According to r²SCAN+U, Ac₃Cu₂CoO₉ [P-3m1] has a largest on-site spin moment (sphere-integrated) of 1.72 Bohr magnetons.

According to DFT (r2SCAN), Ca3Ce2PuP6 [C2/m] has a largest on-site spin moment (sphere-integrated) of 4.22 Bohr magnetons.

At the r²SCAN+rVV10 level, AuVTe₄ [C2/m] shows a largest on-site spin moment (sphere-integrated) of 1.92 Bohr magnetons.

At the DFT (r2SCAN) level, MnP2S6 [C2/c] shows a largest on-site spin moment (sphere-integrated) of 4.18 Bohr magnetons.

According to DFT (r2SCAN), Sr2MnMoN4 [Pmmn] has a largest on-site spin moment (sphere-integrated) of 3.62 Bohr magnetons.

According to DFT (r2SCAN), CrRh₂Ir [Amm2] has a largest on-site spin moment (sphere-integrated) of 2.41 Bohr magnetons.

At the r²SCAN+U level, CoSc₂O₄ [Fd-3m] shows a largest on-site spin moment (sphere-integrated) of 2.56 Bohr magnetons.

At the DFT (r2SCAN) level, cubic perovskite LaCuO₃ shows a largest on-site spin moment (sphere-integrated) of 0.67 Bohr magnetons.

According to r²SCAN+U, bismuth chromite [R3c] has a largest on-site spin moment (sphere-integrated) of 2.40 Bohr magnetons, an average spin splitting in the highest 1 eV of occupied states of 0.050 eV, a mean spin splitting ⟨ΔE_s⟩ of the empty bands (lowest 1 eV) of 0.026 eV and a stabilization energy of the best altermagnetic state over the best competing magnetic state of 3.9 meV per magnetic atom. Experimentally, BiCrO3 (monoclinic distorted perovskite, C2/c) has an ordered moment of 2.55 μB (powder, for Cr, neutron diffraction).

At the DFT (r2SCAN) level, Na2TlGdO4 [Fmmm] shows a largest on-site spin moment (sphere-integrated) of 6.83 Bohr magnetons.

At the DFT (r2SCAN) level, TiPtAl [P6₃/mmc] shows a largest on-site spin moment (sphere-integrated) of 0.40 Bohr magnetons.

At the r²SCAN+rVV10 level, Cs₃OsCl₇ [P4/mbm] shows a largest on-site spin moment (sphere-integrated) of 1.20 Bohr magnetons and a stabilization energy of the best altermagnetic state over the best competing magnetic state of -4.8 meV per magnetic atom.